Calculated properties

DFT-PBEsol predicts that ZnCdW2O6 [R32] (-1.5% biaxial strain in the (0001) plane) has a density of electronic states g(E) within roughly 0.2 eV on either side of the Fermi level of 0.417 states/eV per atom, an E(ε) − E(0) of 3.795 meV atom⁻¹ and an average in-plane stress (tensile positive) of -3.438 GPa.

DFT-PBEsol predicts that K2SrC2O6 [R-3m] has a K0 of 47 GPa.

DFT-PBEsol predicts that orthorhombic KNbO3 has a maximum distance from Nb to its first-shell neighbors of 2.143 Å.

SevenNet-0 (machine-learned potential) predicts that KFeSe2 [C2/c] (-0.75% biaxial strain parallel to (001)) has an E(ε) − E(0) of 0.248 meV atom⁻¹ and an average in-plane stress (tensile positive) of -0.186 GPa.

DFT-PBEsol gives Ti3Hf2CrN6 [P-6] a V/N of 10.8 Å³ per atom.

PBE+D3(BJ) gives α-BiI a V/N of 39.1 Å³ per atom. When BiI (C2/m) is measured, the volume is 39.31 Å³/atom (diffraction).

GFN1-xTB (tight binding) predicts that ordered W0.5Mo0.5S1.5Se0.5 [P3m1] (uniaxial strain ε = +1.5% along [1-100]) has a V/N of 17.9 Å³ per atom.

DFT-PBEsol predicts that YScN2 [C2/m] has a V/N of 12.8 Å³ per atom.

DFT-PBEsol gives KSb2 [Fd-3m] a V/N of 31.4 Å³ per atom.

DFT-PBEsol predicts that LiLaZn4Ge4 [P4mm] has a density of electronic states g(E) within roughly 0.2 eV on either side of the Fermi level of 0.193 states/eV per atom.

PET-MAD-S 1.6 (machine-learned potential) gives CuAlBr4 [Cmmm] (remark: doubtful: it includes the strain energy of another functional's geometry) an E_form of -0.97 eV per atom.

r2SCAN+rVV10 gives Ba2SbNbO6 [Pmm2] (remark: doubtful: it includes the strain energy of another functional's geometry) an E_form of -2.67 eV per atom.

DFT-r2SCAN predicts that KPdFeF5 [Imma] has a maximum spin magnetic moment on a single atom of 3.800 μ_B.

DFT-PBEsol predicts that Na2La2Ti3O10 [I4/mmm] (+4.5% biaxial strain in (001), no Poisson relaxation) (remark: doubtful) has a reciprocal of the direction-averaged inverse hole effective mass of 2.069 m_0.

DFT-r2SCAN predicts that Hf2Ti5IrSi8 [Pm] (+2.4% biaxial strain parallel to (010)) has a maximum distance from Si to its first-shell neighbors of 3.102 Å and an out-of-plane strain ε⊥ for the (010) orientation of -1.891 %.

DFT-r2SCAN predicts that WP [P-6m2] (under 10 GPa pressure) has a calculated band gap Eg of 0.00 eV. In experiments on WP (Pnma) at ambient pressure, the band gap is 0 eV (a metal, no gap).